formula; symmetry; case; experiment; theory; remark; result
tetragonal Be2P4SiSn; I-4; -; -; SCAN+rVV10; -; hole mass (harmonic mean over directions) 0.268 m_e
tetragonal InNbPt6; P4/mmm; Ti replacing Nb, 1 out of 4; -; GAM; -; density of states within about 0.4 eV of the Fermi level 0.404 states/eV per atom
orthorhombic N2O6SbSr4Ta; Amm2; -; -; DFT (PBEsol); -; energy of mixing from Sr2TaNO3 and Sr2SbNO3 in the Cmcm structure -26.70 meV/atom
orthorhombic Cu4GeMg2S8Si; Amm2; -; -; HSE06 hybrid DFT; -; volume 19.1 Å³ per atom
triclinic AlIn6P5Sb2; P1; neutral In vacancy (site 1 of 6), pure-element reservoirs, 28-atom supercell; -; MS0; doubtful: it includes the strain energy of another functional's geometry; defect formation energy 2.78 eV
Mg2MnI4Br2; C2/m; -; -; HSE06 hybrid DFT; -; net moment 0.56 μB per atom
tetragonal InMnPd6; P4/mmm; neutral Pd on the In site, 32 atoms per supercell; -; vdW-DF; -; "density of states within about 0.4 eV of the Fermi level 0.897 states/eV per atom; spin polarisation near the Fermi level -2.45 %; net spin moment of the cell 18.39 μB; largest spin moment on one atom 4.068 μB"
Ce2Pt2In; P4/mbm; -; -; HSE06 hybrid DFT; -; calculated band gap 0.00 eV
tetragonal Ba2NbO6Tl; I4/m; Mg replacing Tl, 1 out of 4; -; r2SCAN meta-GGA; -; "net spin moment of the cell 0.956 μB; largest spin moment on one atom 0.094 μB"
Pd8AgZn2; Immm; -; -; DFT (PBEsol); -; lowest optical phonon at the zone centre (negative if imaginary) 58.78 cm⁻¹
rhombohedral As2AuCs3K2(11-20) surface; R-3m; 8.9 Å thick film; -; HSE06 hybrid DFT; -; electron affinity 1.94 eV
monoclinic Ba2SiO4 (dibarium silicate); P21/m; -; Ba2SiO4 (Pnma): volume = 15.84 Å³/atom (diffraction); HSE06 hybrid DFT; -; volume 18.1 Å³ per atom
orthorhombic Ag4BiIn2Sb; Amm2; -; -; rMS-RPBEl; doubtful: it includes the strain energy of another functional's geometry; energy of formation 0.02 eV per atom
tetragonal CoRh; P4/mmm; -; -; HISS; -; "density of states within about 0.2 eV of the Fermi level 0.382 states/eV per atom; spin polarisation near the Fermi level -51.21 %; largest spin moment on one atom 2.212 μB"
Sr2In; P31m; Ag substituting for In (6-fold site), 1 in 9; -; HSE06 hybrid DFT; -; substitution energy 0.77 eV
orthorhombic BaZn5; Cmcm; Ca replacing Ba, 1 out of 4; -; r2SCAN+D3(BJ)-ATM; -; substitution energy 0.18 eV
rhombohedral Cu4GaP10; R3m; neutral P vacancy (site 2 of 4), 30 atoms per supercell; -; r2SCAN+SOC; -; density of states within about 0.4 eV of the Fermi level 0.232 states/eV per atom
wurtzite zinc monosulfide; -; Ir replacing Zn, 1 out of 18; -; r2SCAN+D3(BJ)-ATM; -; "net spin moment of the cell 3 μB; largest spin moment on one atom 1.534 μB"
tetragonal AlPt3Si4Y2; P-4m2; neutral interstitial N atom, pure-element reservoirs, 30-atom supercell; -; BLYP; doubtful: it includes the strain energy of another functional's geometry; defect formation energy 0.34 eV
tetragonal In2Sb4SnZn(100) surface; I-42m; 9.6 Å thick film; -; r2SCAN meta-GGA; -; ionization potential 4.99 eV
D024 ZrPt3; P63/mmc; (0001) surface, 20.8 Å film; -; HSE06 hybrid DFT; -; calculated band gap 0.00 eV
monoclinic C6Mo2Ti3W; C2/m; -; -; optB88-vdW; -; density of states within about 0.4 eV of the Fermi level 0.345 states/eV per atom
cubic GeO6Pb2Si; Fm-3m; -; -; r2SCAN meta-GGA; -; volume 10.8 Å³ per atom
hexagonal N2WZn; P63mc; Ta replacing W, 1 out of 8; -; SG4; doubtful: it includes the strain energy of another functional's geometry; substitution energy -0.93 eV
rhombohedral AsP3; R3m; Se replacing As, 1 out of 16; -; r2SCAN+D3(BJ); doubtful: it includes the strain energy of another functional's geometry; substitution energy 0.94 eV
RuCu8Al3; P3m1; -; -; MACE-MPA-0 (machine-learned potential); -; bulk modulus 141 GPa
trigonal Ir2Sn2Zn; P-3m1; -; -; PET-MAD-S 1.6 (machine-learned potential); -; energy of formation -0.24 eV per atom
Zr2Ti2N3; C2/m; -; -; r2SCAN meta-GGA; -; density of states within about 0.2 eV of the Fermi level 0.461 states/eV per atom
tetragonal Ge2Ni7Si; I4/mmm; -; -; DFT-LDA; -; density of states within about 0.2 eV of the Fermi level 0.456 states/eV per atom
rhombohedral BaCu; R-3m; neutral interstitial O atom, 28 atoms per supercell; -; PBEsol+D3(BJ); doubtful: the average over energy may be far from the value at the Fermi level itself, and can even change the other way; density of states within about 0.4 eV of the Fermi level 0.718 states/eV per atom
tetragonal IrNb; P4/mmm; Gd replacing Nb, 1 out of 16; -; r2SCAN meta-GGA; -; substitution energy 1.06 eV
monoclinic Ag2Au6Zn3(001) surface; C2/m; 10.3 Å thick film; -; DFT (PBEsol); doubtful: this method may have relaxed the cell to another structure than the given one; work function 4.80 eV